NaNbSe2 (space group P63/mmc); PBE; polycrystalline shear modulus in the Voigt-Reuss-Hill approximation 38.24 GPa; VRH-averaged elastic modulus E 95.12 GPa; second-order elastic constant C11 127.9 GPa; second-order elastic constant C12 39.01 GPa; second-order elastic constant C13 31.87 GPa
fluorite-type LuH2 (space group Fm-3m), -1% biaxial strain in the (111) plane; PBE; computed bandgap 0.00 eV [measured: unstrained LuH2 (cubic fluorite, Fm-3m): band gap = 0 eV (metallic, no gap)]
Cs2SnI6 (space group Fm-3m), +1% biaxial strain in the (110) plane, other dimensions held; r2SCAN+D3(BJ)-ATM; computed minimum direct band gap 0.404 eV
RhPtCu6 (space group #187); PBE; volume per atom 12.9 A^3/atom